Benchmark for MgTe2O5 (Pbcn)

Volume. Calculations give 14.03 Å³/atom with HSE06+D3, 14.64 Å³/atom with HSE06, 15.82 Å³/atom with revPBE, 14.49 Å³/atom with r2SCANh, 14.14 Å³/atom with HSEsol, 14.63 Å³/atom with PBE0, 15.2 Å³/atom with B3LYP, 14.33 Å³/atom with r2SCAN+rVV10, 13.82 Å³/atom with LDA, 14.54 Å³/atom with revPBE+D3, 14.45 Å³/atom with PBEsol, 14.59 Å³/atom with r2SCAN, 15.86 Å³/atom with BLYP and 15.22 Å³/atom with PBE. Measurements give 14.44 Å³/atom (295 K, diffraction).

Static dielectric constant. Calculations give 13.7 with r2SCAN0, 16 with PBE+D3, 16.2 with PBEsol, 14.4 with HSEsol, 15.5 with revPBE, 14 with PBE0, 15.8 with revPBE+D3, 14.2 with r2SCANh, 14.6 with r2SCAN, 15.8 with PBE, 14.7 with r2SCAN+D4, 16.8 with LDA, 14.2 with HSE06 and 15.4 with RPBE. Experiment gives 10.5 (ceramic, at 5.3 GHz).